Computed values

monoclinic V₂AlO₆ (C2/m, monoclinic), in the V₂InO₆ lattice | PBEsol | calculated band gap 0.00 eV
trigonal BaAl₂Ti₂O₈ (P3̄, trigonal) | LAK | calculated band gap 5.12 eV
monoclinic GeFBr (C2/m, monoclinic) | HSE06 | calculated band gap 3.58 eV
C28H22O2S4 (P21/c), at 1 GPa | LMBJ | calculated band gap 1.27 eV
rhombohedral InGa₄Al₂Sb₇ (R3m, rhombohedral), biaxially strained by -3% in the (0001) plane | HSE06 | calculated band gap 0.74 eV
PSiF7 (P-1) | B3LYP | calculated band gap 5.53 eV
CsInAs (C2/m) | HSE06 | calculated band gap 0.98 eV
C20H20AsF6O4S12 (P-1) | OFR2 | calculated band gap 0.00 eV
monoclinic HfZn₃AlGa₂ (C2/m, monoclinic), ordered C2/m structure with 67% unlike-atom pairs | r2SCAN | calculated band gap 0.00 eV
orthorhombic ZrS₃ (zirconium trisulfide) (Cmcm, orthorhombic), at 3 GPa | r2SCAN+D3(BJ) | calculated band gap 1.06 eV; vs experimental value: ZrS3 (P21/m) at ambient pressure: band gap = 1.91 eV
In2AlAsN4 (Pm) | PBEsol | calculated band gap 0.27 eV
orthorhombic Au₂ScInS₄ (P222₁, orthorhombic) | HSE06 | calculated band gap 2.32 eV
beta-SnSe (Cmcm), +2% uniaxial strain along [001], other dimensions held | HSE06@PBE | calculated band gap 0.64 eV; vs experimental value: unstrained SnSe (orthorhombic layered (GeS type), Pnma): band gap = 0.8 eV (single crystal, 300 K, optical reflectance)
cubic ScPtCuSn (F4̄3m, cubic), in the ScPtCuGa lattice | HSE06 | calculated band gap 0.00 eV
ZrSn3Se6Te2 (P3m1), on the lattice of ZrPt3Se6Te2 | LDA | calculated band gap 0.00 eV
Zr4Au4AlGa3 (P-43m), +1% uniaxial strain along [001] | HSE06 | calculated band gap 0.94 eV
orthorhombic Mo₃Ru₃AgAl (Pmm2, orthorhombic) | HSE06 | calculated band gap 0.00 eV
trigonal Cd₅ZnSTe₅ (P3m1, trigonal) | r2SCANh | calculated band gap 1.26 eV
hexagonal Hf₃Ru₃GeSi₂ (P6̄2m, hexagonal) | PBEsol+DMFT | calculated band gap 0.00 eV
Ba3GeO (Pnma) | PBEsol | calculated band gap 0.22 eV; vs experimental value: optical gap = 0.58 eV (at an unstated temperature, by diffuse reflectance, on a polycrystal)
EuAu (Cmcm), +0.8% biaxial strain in the (001) plane | r2SCAN | calculated band gap 0.00 eV
monoclinic Zr₂CoSb (P2₁/m, monoclinic) | PBEsol+SOC | calculated band gap 0.00 eV
tetragonal VCoGe₂ (P4/nmm, tetragonal), biaxially strained by +1% in the (001) plane | optB88-vdW | calculated band gap 0.00 eV
tetragonal Li₂InGaSe₄ (I4̄2m, tetragonal) | GW (G0W0@r2SCAN) | calculated band gap 2.11 eV